With mBEEF, we obtain for Li3AsSSe3 in Cc (remark: doubtful: it includes the strain energy of another functional's geometry) a formation energy of -0.67 eV atom⁻¹. Calculations on Tl2AgSb in Amm2 (at 1 GPa) with DFT (r2SCAN) yield an a of 4.743 Å, a b lattice parameter of 5.921 Å, a lattice constant c of 8.059 Å, a crystal density of 9.367 g/cm3, a mean nearest-neighbor separation of 2.874 Å and a minimum distance from Sb to its nearest neighbors of 2.750 Å. With evGW0@r2SCAN, we obtain for Ge4Zn2O4Br3Cl in P1 a calculated energy band gap of 3.74 eV. Calculations on MgNi7 in Fm-3m with DFT (PBEsol) yield an a of 7.038 Å, a crystal density of 8.291 g/cm3, a mean nearest-neighbor separation of 2.488 Å, a minimum distance from Ni to its nearest neighbors of 2.488 Å and a maximum distance from Ni to its first-shell neighbors of 2.488 Å. Calculations on GaPd3 in P6_3/mmc (using the Pd3Al cell parameters) with OFR2 yield a calculated energy band gap of 0.00 eV. With DFT (r2SCAN), we obtain for PtPdCo6Ti8 in P2/m a V/N of 14.0 Å3/atom. Calculations on Mg5SnSe4Te2 in P3m1 with hybrid DFT (HSE06) yield a V/N of 30.4 Å3/atom. Calculations on ReNbSTe3 in P3m1 with hybrid DFT (HSE06) yield a mean density of states in a window of roughly ±0.2 eV centred on EF of 0.722 states/eV per atom. Calculations on α-WO3 in P4/nmm (+2.25% shear, axes [001] and [100]) with GAM yield a calculated energy band gap of 0.61 eV. In experiments on unstrained WO3 (P21/c), the band gap is 2.6 eV (bulk). With SOGGA, we obtain for In2Sn3Se6 in P-31m (remark: doubtful: it includes the strain energy of another functional's geometry) a formation energy of -0.41 eV atom⁻¹. With DFT-LDA, we obtain for Au9InSn2 in P-6m2 (+3% biaxial strain in the (0001) plane, other dimensions held) a calculated energy band gap of 0.00 eV. Calculations on Zn5HgSTe3Se2 in Pm with DFT (PBEsol) yield an electron effective mass of 0.06 m_0. With hybrid DFT (HSE06), we obtain for Hg2PbS3 in P3m1 a crystal density of 6.717 g/cm3, a mean nearest-neighbor separation of 2.608 Å, an a of 4.229 Å, a lattice constant c of 11.25 Å and a mean distance between the mercury site and the 4 closest atoms of 2.579 Å. Calculations on Rb2SeCl4Br2 in I4/mmm with hybrid DFT (HSE06) yield a calculated lowest direct bandgap of 3.275 eV and a harmonic mean of the directional hole effective masses of 1.481 m_0. With rev-vdW-DF2, we obtain for MoCl6 in P-31m a calculated lowest direct bandgap of 0.920 eV. Calculations on Zn2SrSb2 in P-3m1 with PET-MAD-S 1.6 (machine-learned potential) yield a V/N of 27.2 Å3/atom. Measurements on Zn2SrSb2 (P-3m1) find a volume of 27.06 Å³/atom (diffraction). Calculations on SnCoCuTe4 in Imma with DFT (r2SCAN) yield a formation energy of -0.11 eV atom⁻¹. Calculations on CuBa2O2F2 in I4/mmm (at 2 gigapascals) with hybrid DFT (HSE06) yield a calculated energy band gap of 0.00 eV. With DFT-LDA, we obtain for BiGaSe2Te in P3m1 ((0001)-plane biaxial strain: +1.6%, cell clamped out of plane) a mean density of states in a window of roughly ±0.2 eV centred on EF of 0.104 states/eV per atom, a strain energy per atom of 4.268 meV atom⁻¹ and a mean biaxial stress (tension positive) of 1.712 GPa. Calculations on C5Cl8F4N2O in C2/c with r2SCAN+rVV10 yield a lowest optical-branch frequency at the BZ center (negative for an imaginary mode) of -32.85 cm⁻¹. Calculations on post-perovskite PtCaO3 (+0.75% shear, axes [100] and [010]) with PET-OMAD-S (machine-learned potential) yield a strain energy per atom of 0.166 meV atom⁻¹ and a shear stress σs of 0.610 GPa. With DFT (PBEsol), we obtain for IrMn4Ta5 in P4/mmm (under uniaxial strain of +1.2% in the [110] direction) a mean density of states in a window of roughly ±0.2 eV centred on EF of 0.658 states/eV per atom, a strain energy per atom of 1.500 meV atom⁻¹ and an applied uniaxial stress (σ > 0 for tension) of 2.687 GPa. Calculations on AlLiSiGeO6 in P2 ((010)-plane biaxial strain: +1%, cell clamped out of plane) with hybrid DFT (HSE06) yield a mean nearest-neighbor separation of 1.705 Å, a minimum distance from Li to its nearest neighbors of 1.989 Å and a maximum distance from Li to its first-shell neighbors of 2.041 Å. Calculations on Co7W in Fm-3m with PET-OMat-S (machine-learned potential) (remark: without LO-TO splitting) yield a highest Γ-point phonon frequency of 270 cm⁻¹. With DFT (PBEsol), we obtain for Co4SrBaO8 in P-31m (using the BaSrFe4O8 cell parameters) a mean density of states in a window of roughly ±0.4 eV centred on EF of 0.812 states/eV per atom, a DOS spin polarization near EF of -5.76 % and a max. atomic spin moment ms of 1.451 μB. With DFT (r2SCAN), we obtain for Cu2Mo2Nb3 in R3m a V/N of 16.0 Å3/atom. With DFT (r2SCAN), we obtain for La4Au3Pb in Pmm2 (on the lattice of La4Au3Ge) a compression modulus of 79 GPa. With PBEsol+SOC, we obtain for ZnCu2CrN in P4/mmm (-4.5% equibiaxial strain in (001)) a net spin moment of 0.23 μ_B/atom. With HSE06+D3, we obtain for ZrP2O6H2 in P-3m1 ((0001)-plane biaxial strain: +1.6%, cell clamped out of plane) an electron effective mass of 0.96 m_0. With DFT (PBEsol), we obtain for Al2InGaN4 in C2/m (under uniaxial strain of +1.5% in the [001] direction) a V/N of 9.8 Å3/atom. With DFT (r2SCAN), we obtain for Ba4PBiS in I4mm an electron effective mass of 0.33 m_0. With hybrid DFT (HSE06), we obtain for CrMo2ZrN4 in P3m1 a net spin moment of 0.33 μ_B/atom.